First-principles data

Within DFT-LDA, HgCdSe2 (space group P-4m2) is found to have an elastic constant C44 of 23.23 GPa, a Poisson's ratio (Hill average) of 0.377, a longitudinal speed of sound in a polycrystal of 3.329 km/s, a transverse speed of sound in a polycrystal of 1.478 km/s and an elastic Debye temperature of 164.5 K.
In3GaSb2As2 (space group P-4m2) was studied in GGA-PBEsol, where its elastic constant C44 equals 30.22 GPa, its Poisson's ratio (Hill average) equals 0.304, its Vickers hardness (empirical estimate) equals 3.426 GPa, its longitudinal speed of sound in a polycrystal equals 3.787 km/s, its transverse speed of sound in a polycrystal equals 2.010 km/s and its elastic Debye temperature equals 215.6 K.
Within MACE-MPA-0 (machine-learned potential), NiMnCoFe3 (space group P4mm) is found to have an elastic constant C44 of 115.6 GPa, a Poisson's ratio (Hill average) of 0.288, a longitudinal speed of sound in a polycrystal of 5.352 km/s, a transverse speed of sound in a polycrystal of 2.920 km/s and an elastic Debye temperature of 431.7 K.
Experiment gives SiO2 (P3221) a C44 of 57.9 GPa (quartz, single crystal, 293 K), a Poisson's ratio of 0.08 (quartz), a longitudinal speed of sound of 6.02 km/s (Voigt-Reuss-Hill average of measured elastic constants), a transverse speed of sound of 3850 m/s, or 3.85 km/s (quartz, single crystal, 0° Y-cut thickness shear, constant field) and a Debye temperature of 570 K (α-quartz, 298 K, from elastic constants). Within SevenNet-l3i5 (machine-learned potential), alpha-quartz silica is found to have an elastic constant C44 of 50.44 GPa, a Poisson's ratio (Hill average) of 0.040, a longitudinal speed of sound in a polycrystal of 5.854 km/s, a transverse speed of sound in a polycrystal of 4.053 km/s and an elastic Debye temperature of 552.3 K.
PbSnSi6 (space group R3m) was studied in GGA-PBE, where its elastic constant C44 equals 38.72 GPa.
AlInSc2O6 (space group R3) was studied in SevenNet-l3i5 (machine-learned potential), where its elastic constant C44 equals 79.23 GPa, its Poisson's ratio (Hill average) equals 0.298, its longitudinal speed of sound in a polycrystal equals 7.622 km/s, its transverse speed of sound in a polycrystal equals 4.090 km/s and its elastic Debye temperature equals 605.2 K.
Al5TaC4Si2 (space group P-3m1) was studied in PET-OMat-S (machine-learned potential), where its elastic constant C44 equals 24.51 GPa.
Ta3WCr2C6 (space group P3) was studied in SevenNet-0 (machine-learned potential), where its elastic constant C44 equals 54.06 GPa, its Poisson's ratio (Hill average) equals 0.428, its longitudinal speed of sound in a polycrystal equals 5.036 km/s, its transverse speed of sound in a polycrystal equals 1.789 km/s and its elastic Debye temperature equals 271.9 K.
InLi2Sb (space group P4/mmm) was studied in PET-OMat-S (machine-learned potential), where its elastic constant C44 equals 21.96 GPa, its Poisson's ratio (Hill average) equals 0.285, its longitudinal speed of sound in a polycrystal equals 3.470 km/s, its transverse speed of sound in a polycrystal equals 1.902 km/s and its elastic Debye temperature equals 230.6 K.
Within PET-OMAD-S (machine-learned potential), Al2GaIn3Sb6 (space group P3m1) is found to have an elastic constant C44 of 20.44 GPa, a Poisson's ratio (Hill average) of 0.286, a Vickers hardness (empirical estimate) of 3.424 GPa, a longitudinal speed of sound in a polycrystal of 3.801 km/s, a transverse speed of sound in a polycrystal of 2.082 km/s and an elastic Debye temperature of 218.3 K.
Al8P2Bi3Sb3 (space group P3m1) was studied in MACE-MPA-0 (machine-learned potential), where its elastic constant C44 equals 20.52 GPa, its Poisson's ratio (Hill average) equals 0.336, its longitudinal speed of sound in a polycrystal equals 4.247 km/s, its transverse speed of sound in a polycrystal equals 2.112 km/s and its elastic Debye temperature equals 230.7 K.
In the lab, HfN (Fm-3m) shows a C44 of 150 GPa (rock salt), a Poisson's ratio of 0.25 (cubic) and a Debye temperature of 421 K (calorimetric). rock-salt hafnium nitride was studied in GGA-PBEsol, where its elastic constant C44 equals 122.0 GPa, its Poisson's ratio (Hill average) equals 0.259, its longitudinal speed of sound in a polycrystal equals 6.055 km/s, its transverse speed of sound in a polycrystal equals 3.453 km/s and its elastic Debye temperature equals 508.2 K.
AlBNAs (space group P3m1) was studied in SevenNet-0 (machine-learned potential), where its elastic constant C44 equals 34.23 GPa, its Poisson's ratio (Hill average) equals 0.345, its longitudinal speed of sound in a polycrystal equals 7.027 km/s, its transverse speed of sound in a polycrystal equals 3.414 km/s and its elastic Debye temperature equals 490.7 K.
Within MACE-MPA-0+D3(BJ) (machine-learned potential), TiSiC2 (space group P3m1) is found to have an elastic constant C44 of 45.06 GPa, a Poisson's ratio (Hill average) of 0.332, a longitudinal speed of sound in a polycrystal of 8.765 km/s, a transverse speed of sound in a polycrystal of 4.400 km/s and an elastic Debye temperature of 648.1 K.
AuNaTe (space group P4/nmm) was studied in DFT-LDA, where its elastic constant C44 equals 2.80 GPa and its Poisson's ratio (Hill average) equals 0.406.
When LiNbO3 (R3c) is measured, the C44 is 60 GPa (single crystal, constant field), the Poisson's ratio is 0.25, the longitudinal speed of sound is 6.57 km/s (acoustic velocity for backward Brillouin scattering), the transverse speed of sound is 3.57 km/s and the Debye temperature is 571 K (single crystal, from elastic constants, niobium-rich crystal, from measured elastic constants). ferroelectric lithium niobate (space group R3c) was studied in SevenNet-0+D3(BJ) (machine-learned potential), where its elastic constant C44 equals 45.98 GPa, its Poisson's ratio (Hill average) equals 0.291, its longitudinal speed of sound in a polycrystal equals 6.125 km/s, its transverse speed of sound in a polycrystal equals 3.325 km/s and its elastic Debye temperature equals 500.3 K.
VTiCrN3 (space group P-3m1) was studied in PET-OMat-S (machine-learned potential), where its elastic constant C44 equals 159.1 GPa, its Poisson's ratio (Hill average) equals 0.279, its longitudinal speed of sound in a polycrystal equals 8.484 km/s, its transverse speed of sound in a polycrystal equals 4.697 km/s and its elastic Debye temperature equals 748.1 K.
Within PET-MAD-S 1.6 (machine-learned potential), YGaN2 (space group P-4m2) is found to have an elastic constant C44 of 48.96 GPa.
Al2In3P2As3 (space group R3m) was studied in MACE-MPA-0 (machine-learned potential), where its elastic constant C44 equals 22.47 GPa, its Poisson's ratio (Hill average) equals 0.322, its Vickers hardness (empirical estimate) equals 4.027 GPa, its longitudinal speed of sound in a polycrystal equals 4.797 km/s, its transverse speed of sound in a polycrystal equals 2.459 km/s and its elastic Debye temperature equals 277.5 K.
In experiments on CuCl (sphalerite, F-43m), the Debye temperature is 240 K (300 K). In experiments on CuCl (zincblende, F-43m), the Poisson's ratio is 0.396 (Hill average from single-crystal stiffnesses, ultrasonic pulse), the longitudinal speed of sound is 3.512 km/s (Hill average from single-crystal stiffnesses, ultrasonic pulse) and the transverse speed of sound is 1.456 km/s (Hill average from single-crystal stiffnesses, ultrasonic pulse). wurtzite copper(I) chloride was studied in MACE-MPA-0 (machine-learned potential), where its elastic constant C44 equals 8.82 GPa, its Poisson's ratio (Hill average) equals 0.383, its longitudinal speed of sound in a polycrystal equals 3.462 km/s, its transverse speed of sound in a polycrystal equals 1.509 km/s and its elastic Debye temperature equals 186.7 K.
Co2Zr2AsSb (space group R3m) was studied in PET-OMat-S (machine-learned potential), where its elastic constant C44 equals 85.72 GPa.
Within MACE-MPA-0 (machine-learned potential), Pb4S2SeTe (space group R3m) is found to have an elastic constant C44 of 31.00 GPa.
Within rev-vdW-DF2, GaIr3 (space group Pm-3m) is found to have an elastic constant C44 of 133.7 GPa, a Poisson's ratio (Hill average) of 0.361, a longitudinal speed of sound in a polycrystal of 4.636 km/s, a transverse speed of sound in a polycrystal of 2.162 km/s and an elastic Debye temperature of 297.7 K.
Measurements on NbC (Fm-3m) find a C44 of 150 GPa (rock salt, single crystal), a Poisson's ratio of 0.22 (298 K) and a Debye temperature of 637 K (NaCl type, 298 K, diffraction, X-ray Debye-Waller factors). Within DFT-LDA, rock-salt niobium carbide is found to have an elastic constant C44 of 175.0 GPa, a Poisson's ratio (Hill average) of 0.230, a longitudinal speed of sound in a polycrystal of 8.843 km/s, a transverse speed of sound in a polycrystal of 5.237 km/s and an elastic Debye temperature of 780.5 K.
β-indium(III) selenide was studied in DFT-LDA, where its elastic constant C44 equals 15.84 GPa and its Poisson's ratio (Hill average) equals 0.283.
TlAg2Li (space group I4/mmm) was studied in SevenNet-l3i5 (machine-learned potential), where its elastic constant C44 equals 18.43 GPa, its Poisson's ratio (Hill average) equals 0.397, its longitudinal speed of sound in a polycrystal equals 2.722 km/s, its transverse speed of sound in a polycrystal equals 1.127 km/s and its elastic Debye temperature equals 142.1 K.
When In2Au (Fm-3m) is measured, the Debye temperature is 187 K (CaF2 type, calorimetric, from 1.4-4.2 K heat capacity, low-temperature calorimetry). Within r2SCAN+D3(BJ), blue gold (In2Au) is found to have an elastic constant C44 of 26.99 GPa, a Poisson's ratio (Hill average) of 0.358, a longitudinal speed of sound in a polycrystal of 3.229 km/s, a transverse speed of sound in a polycrystal of 1.518 km/s and an elastic Debye temperature of 178.3 K.
Co2BaSbAsO8 (space group R3) was studied in MACE-MPA-0 (machine-learned potential), where its elastic constant C44 equals 23.89 GPa, its Poisson's ratio (Hill average) equals 0.291, its longitudinal speed of sound in a polycrystal equals 4.318 km/s, its transverse speed of sound in a polycrystal equals 2.345 km/s and its elastic Debye temperature equals 316.6 K.
PbSnRb2I6 (space group P4/mmm) was studied in GGA-PBEsol, where its elastic constant C44 equals 3.26 GPa.
Within MACE-MPA-0 (machine-learned potential), Hf2TaBa3O9 (space group P4/mmm) is found to have an elastic constant C44 of 78.15 GPa.
Within r2SCAN meta-GGA, In2NAs (space group P-4m2) (using the In2NP cell parameters) is found to have an elastic constant C44 of 33.44 GPa, a Poisson's ratio (Hill average) of 0.377, a longitudinal speed of sound in a polycrystal of 4.749 km/s, a transverse speed of sound in a polycrystal of 2.113 km/s and an elastic Debye temperature of 260.3 K.
Co2AgNi (space group P4mm) was studied in SevenNet-0 (machine-learned potential), where its elastic constant C44 equals 73.93 GPa, its Poisson's ratio (Hill average) equals 0.369, its longitudinal speed of sound in a polycrystal equals 4.384 km/s, its transverse speed of sound in a polycrystal equals 1.996 km/s and its elastic Debye temperature equals 288.7 K.